Calculated properties

DFT (PBEsol) run on GaSTi2 (R3m) (remark: without LO-TO splitting) finished: highest zone-center phonon frequency = 423 cm⁻¹
PET-MAD-S 1.6 (machine-learned potential) run on Hf2In2N (R-3m), on the lattice of Ti2In2N (remark: without LO-TO splitting) finished: highest zone-center phonon frequency = 604 cm⁻¹
HSE06 hybrid DFT run on Ir7Ni (Fm-3m) (remark: without LO-TO splitting) finished: highest zone-center phonon frequency = 215 cm⁻¹
DFT (PBEsol) run on β-cristobalite O2Si (I-42d), uniaxial [100] strain of +2% (remark: without LO-TO splitting) finished: highest zone-center phonon frequency = 1121 cm⁻¹ [expt.: unstrained O2Si (rutile (stishovite), P42/mnm): highest zone-centre phonon = 967 cm⁻¹ (Raman scattering)]
rVV10 run on AuClSe (P-1) (remark: without LO-TO splitting) finished: highest zone-center phonon frequency = 318 cm⁻¹
MACE-MPA-0+D3(BJ) (machine-learned potential) run on Ca2AsPS6 (R3) (remark: without LO-TO splitting) finished: highest zone-center phonon frequency = 516 cm⁻¹
r2SCAN+D3(BJ) run on SSe3SnTa (P3m1), +4.5% [11-20]/[1-100] shear strain (remark: without LO-TO splitting) finished: highest zone-center phonon frequency = 328 cm⁻¹
MACE-MPA-0 (machine-learned potential) run on cubic Cl6Cs2FeNa, +1.5% [001]/[110] shear strain (remark: without LO-TO splitting) finished: highest zone-center phonon frequency = 254 cm⁻¹ [expt.: unstrained Cl6Cs2FeNa (Fm-3m): highest zone-centre phonon = 299.7 cm⁻¹ (single crystal, 110 K, polarised Raman scattering)]
DFT (PBEsol) run on GaPtTi (P6_3/mmc) (remark: without LO-TO splitting) finished: highest zone-center phonon frequency = 293 cm⁻¹
r2SCAN meta-GGA run on Au2BaO4 (I4_1/a), uniaxial [001] strain of -1.2% (remark: without LO-TO splitting) finished: highest zone-center phonon frequency = 635 cm⁻¹
DFT (PBEsol) run on cinnabar-type CdTe, uniaxial [1-100] strain of +0.5% (remark: without LO-TO splitting) finished: highest zone-center phonon frequency = 170 cm⁻¹ [expt.: unstrained CdTe (F-43m): highest zone-centre phonon = 141 cm⁻¹ (Raman scattering)]
DFT (PBEsol) run on B2NAs (R3m), on the lattice of B2NP (remark: without LO-TO splitting) finished: highest zone-center phonon frequency = 1139 cm⁻¹